{"formula": "Ag1 I2 Tl1", "sg": "No. 140", "xc": "DD-r²SCANH", "theoretical band gap Eg [eV]": 2.8}
{"formula": "delafossite PdCoO2", "case": "pressure: 7.5 GPa", "xc": "HISS", "theoretical band gap Eg [eV]": 0.0, "observed": "PdCoO2 (R-3m) at ambient pressure: band gap 0 eV (a metal, no gap)"}
{"formula": "Hf1 Pd5 Zn1", "sg": "No. 123", "case": "at the lattice parameters of NbPd5Zn", "xc": "SG4", "theoretical band gap Eg [eV]": 0.0}
{"formula": "ordered Hf0.8Ti0.2S1.2Se0.8", "sg": "No. 156", "case": "[1-100] axis strained uniaxially by +0.5%", "xc": "HSE06+D3(BJ)", "theoretical band gap Eg [eV]": 0.9}
{"formula": "Bi1 K1 Li2", "sg": "No. 59", "xc": "HSEsol", "theoretical band gap Eg [eV]": 0.8}
{"formula": "O8 Pb5 Si1 Sn1", "sg": "No. 44", "xc": "DD-RSH-CAM", "theoretical band gap Eg [eV]": 3.2}
{"formula": "ordered InSe0.5S0.5", "sg": "No. 160", "xc": "DD-RSH-CAM", "theoretical band gap Eg [eV]": 1.5}
{"formula": "As1 P1 S6 Ti1", "sg": "No. 146", "xc": "evGW0@PBEsol", "theoretical band gap Eg [eV]": 2.9}